compound & space group & case & method & remark & result & experimental value \\
\hline
Ga1 In1 P2 & P-4m2 & using the InGaAs2 cell parameters & PET-OMAD-S+D3(BJ) (machine-learned potential) & - & elastic constant C44 41.72 GPa; polycrystalline Poisson's ratio ν (Hill average) 0.198; longitudinal sound velocity vl (polycrystalline) 4.633 km s⁻¹; vt (polycrystal) 2.844 km s⁻¹; Debye temperature ΘD from the average sound velocity 321.3 K & - \\
bcc Ta & - & - & SCAN & - & bulk modulus B0 211 GPa & bulk modulus 196.3 GPa \\
Ba1 Bi1 Br1 O2 & I4mm & ε_[110] = +1%, uniaxial & PET-OMAD-S (machine-learned potential) & - & strain energy 0.705 meV atom⁻¹; uniaxial stress σ (positive in tension) 0.993 GPa & - \\
Ga2 Mn1 Si1 & Fm-3m & - & DFT-PBE & not the ground state & DOS near EF (about ±0.2 eV) 0.764 states/eV per atom; average Fermi velocity 4.746 10⁵ m/s; near-EF spin polarization -50.74 %; maximum site-projected spin moment 3.399 Bohr magnetons & - \\
Cd4 Mg1 S6 Zn1 & P3m1 & +2.4% (10-10) biaxial strain & HSE06@PBE & - & calculated minimum direct band gap 2.108 eV & - \\
F3 Mg1 N3 Pt3 & Pm & - & PET-MAD-S 1.6 (machine-learned potential) & - & average volume per atom 13.5 Å^3/atom & - \\
Mn2 O8 Ti1 V2 & P2_1/c & - & PBE+U & - & cell length a 6.747 Å; b lattice parameter 8.577 Å; c-axis lattice parameter 6.000 Å; angle between the a and c axes of the conventional cell 114.6 deg & - \\
C1 Si3 Sn4 & Pm & - & revTPSS & - & E_f 0.19 eV/atom & - \\
Ge1 In8 O16 Si1 & P-1 & under 6 GPa & DFT-PBEsol & - & cell length a 6.306 Å; b lattice parameter 6.450 Å; c-axis lattice parameter 8.260 Å; D_calc 6.627 g/cm³; average distance from each atom to its closest neighbor 1.960 Å & - \\
As1 Nb1 & I4_1md & ε_[100] = +1.5%, uniaxial & DFT-PBEsol & - & lowest zone-centre optic mode frequency (negative when imaginary) 148.2 cm^-1 & - \\
C16 Zr2Ni & I4/mcm & - & DFT-PBEsol & doubtful: it includes the strain energy of another functional's geometry & E_f -0.35 eV/atom & formation enthalpy -112 kJ/mol (powder, calorimetry) \\
ScGe2BiSe5 & P3m1 & +1% biaxial strain in the (0001) plane & rev-vdW-DF2 & doubtful: the average over energy may be far from the value at the Fermi level itself, and can even change the other way & DOS near EF (about ±0.2 eV) 0.205 states/eV per atom & - \\
Mg1 O2 Zn1 & R3m & under 12 GPa & DFT (LDA) & - & average volume per atom 10.6 Å^3/atom & - \\
Cu3 Ni3 Sn2 & Pm & - & PET-OMat-S (machine-learned potential) & - & bulk modulus B0 137 GPa & - \\
rock-salt ZrN & Fm-3m & +2.4% biaxial strain in the (001) plane, other dimensions held & DFT (LDA) & - & DOS near EF (about ±0.2 eV) 0.345 states/eV per atom; average Fermi velocity 9.794 10⁵ m/s & - \\
MgSnS2 & P4mm & - & rev-vdW-DF2 & - & electron band mass 0.35 m₀ & - \\